1. AlSb (R-3m): LDA+SOC density of electronic states g(E) within roughly 0.2 eV on either side of the Fermi level 0.529 states/eV per atom, average v$_F$ 13.12 10⁵ m/s
2. η-AuSn4 (Ccce), +1.2% uniaxial strain along [100]: r²SCAN atomic volume 25.6 Å3/atom; vs measured: unstrained AuSn4 (Aea2): volume 24.84 Å³/atom (diffraction)
3. Ti$_5$Al$_{11}$ (No. 99): OFR2 atomic volume 15.5 Å3/atom
4. Cu₄Cd₂Ge₂SeSTe₆ (Cm, monoclinic), (001)-plane biaxial strain: +3%: PBEsol strain energy 13.18 meV/atom, mean in-plane normal stress in the tension-positive convention 2.677 GPa
5. Ga$_2$Al$_4$AsSb$_5$ (No. 25): MACE-MPA-0 (machine-learned potential) Hill-averaged shear modulus G$_H$ 26.17 GPa, VRH-averaged elastic modulus E 67.44 GPa, ν$_{VRH}$ 0.289, H$_V$ (empirical estimate) 3.951 GPa, longitudinal sound speed in the polycrystalline material 4.433 km/s, v$_t$ (polycrystal) 2.416 km/s
6. Sr2WAgO6 (C2/m): r²SCAN atomic volume 13.9 Å3/atom
7. CsMg4SbAs2 (P4/mmm), +1% biaxial strain in the (100) plane: PBEsol atomic volume 28.6 Å3/atom
8. Pb2Ti2O5 (P4/mmm): PBEsol compression modulus 119 GPa
9. Ga$_4$Al$_3$P$_6$As (No. 160), ε$_{biax}$ = +0.5% in the (10-10) plane: PET-OMAD-S (machine-learned potential) atomic volume 20.7 Å3/atom
10. HfZrCSi (No. 160): SevenNet-l3i5 (machine-learned potential) (remark: without LO-TO splitting) highest phonon wavenumber at q = 0 (without LO–TO splitting) 516 cm⁻¹
11. ZrTaCSn (No. 156), P3m1 configuration, 33% heteroatomic pairs: PBEsol calculated VBM–CBM gap 0.00 eV
12. Nb$_2$S$_5$ (No. 51): r²SCAN density of electronic states g(E) within roughly 0.4 eV on either side of the Fermi level 0.460 states/eV per atom
13. MnPt5Zn4 (P4/mmm): r2SCAN+rVV10 net spin moment 0.45 Bohr magnetons per atom
14. PtNi$_3$Si$_2$ (No. 187), P = 4.5 GPa: WC atomic volume 11.7 Å3/atom
15. YAu$_2$Al$_2$ (No. 139): LDA heat of formation -0.74 eV per atom
16. Fe$_5$Cu$_2$Ni (No. 166): MACE-MPA-0 (machine-learned potential) atomic volume 11.9 Å3/atom
17. BAl$_6$N$_6$Sb (No. 160): MACE-MPA-0 (machine-learned potential) min. optical phonon freq. at Γ (imag. as negative) 42.09 cm⁻¹
18. high-temperature La$_2$WO$_6$: optB88-vdW calculated minimum direct energy gap 2.930 eV
19. AgZnTaO$_4$ (No. 82): HSE06 heat of formation -1.86 eV per atom
20. CuHg$_2$TlSe$_4$ (No. 8): LDA calculated VBM–CBM gap 0.00 eV
21. V$_2$AgO$_6$ (No. 2), P = 6 GPa: HSE06 (remark: doubtful: the run may have ended in a false, metastable or unconverged electronic or spin state) largest on-site spin moment 0.151 Bohr magnetons
22. NbCu$_2$Al (No. 225): PBEsol heat of formation -0.07 eV per atom
23. Li2LaSbTe3S (Pm): PBEsol atomic volume 27.1 Å3/atom
24. Nb$_2$Ni$_2$In (No. 127): MACE-MPA-0 (machine-learned potential) compression modulus 168 GPa
25. NiAg$_8$In$_5$ (No. 38), P = 5 GPa: r²SCAN longest Ni–neighbour distance in the first coordination sphere 3.051 Å, ΔV/V$_0$ -4.896 %
26. HfV$_2$Ta$_6$C$_6$ (No. 71): r²SCAN atomic volume 12.6 Å3/atom
27. TiPo (No. 194): r²SCAN min. optical phonon freq. at Γ (imag. as negative) 91.69 cm⁻¹
28. MgZrPd$_2$ (No. 194): HSE06 atomic volume 17.8 Å3/atom
29. Fe$_6$GeO$_8$ (No. 225), P = 6 GPa: LDA density of electronic states g(E) within roughly 0.4 eV on either side of the Fermi level 0.949 states/eV per atom, DOS spin polarization near E$_F$ -95.40 %, largest on-site spin moment 1.739 Bohr magnetons
30. Mn$_6$FeInO$_2$ (No. 225), ε$_{biax}$ = -1.2% in the (001) plane: SevenNet-0 (machine-learned potential) strain energy 3.384 meV/atom, mean in-plane normal stress in the tension-positive convention -2.753 GPa
31. Ba$_4$NiAgO$_8$ (No. 65): PBEsol+DMFT calculated VBM–CBM gap 0.00 eV
32. Na$_2$LiFeH$_6$ (No. 225): PBEsol C44 38.33 GPa, largest on-site spin moment 1.095 Bohr magnetons, ν$_{VRH}$ 0.181, longitudinal sound speed in the polycrystalline material 6.373 km/s, v$_t$ (polycrystal) 3.977 km/s, θ$_D$^el 632.7 K